DFT results

- LuPt2Si2 (I4/mmm): HSE06 heat of formation -1.10 eV/atom
- ordered In0.8Al0.2Sb0.6P0.4 (Cm), (001) in-plane biaxial strain of +1%, no out-of-plane cell relaxation: r2SCAN (remark: without LO-TO splitting) highest Γ-point phonon frequency 394 cm-1
- Sn2F3Cl (Cmcm): PBEsol (remark: doubtful: two programs disagree under PBEsol) V/N 20.8 Å³/atom [observed: Sn2F3Cl (P212121): volume 20.39 Å³/atom (diffraction)]
- ordered Cd0.6Hg0.4Se0.4Te0.6 (R3m): Stillinger-Weber (force field) second-order elastic constant C44 18.33 GPa, Poisson's ratio from the Hill-averaged bulk and shear moduli 0.308, isotropic aggregate V_P 3.291 km s⁻¹, polycrystalline transverse sound velocity 1.732 km s⁻¹, elastic-constant Debye temperature T_D 183.0 K
- YBiO2Se (Cmcm): revTPSS (remark: doubtful: it includes the strain energy of another functional's geometry) formation energy referenced to the I4/mmm phases of Bi2O2Se and Y2O2Se 11.60 meV atom⁻¹
- ordered Mg0.5Cd0.5S0.5Se0.5 (Pmm2): AM05 computed direct band gap 1.626 eV
- AuPd2Sn2Sb (R-3m), on the lattice of AuIn2Sn2Sb: PBEsol (remark: doubtful) electronic density of states near the Fermi level (within about 0.2 eV) 0.578 states/eV per atom
- cesium tellurate (I4/mmm): HSE06 computed band gap E_g 2.62 eV
- Lu3RhNi2 (P4/mmm): HSE12s lowest zone-center optical phonon frequency (negative if imaginary) 53.08 cm-1
- Al2LaInSi (I4mm): PET-OMat-S (machine-learned potential) (remark: doubtful: it relaxed to a cell whose proportions differ from the given one's by over 8%; without LO-TO splitting) highest Γ-point phonon frequency 294 cm-1
- omega-phase niobium, uniaxially strained by +1.5% along [1-100]: GFN1-xTB (tight binding) V/N 19.8 Å³/atom [observed: unstrained Nb (Im-3m): volume 18.07 Å³/atom (diffraction)]
- P2SSe2 (R-3m): N12 computed band gap E_g 0.17 eV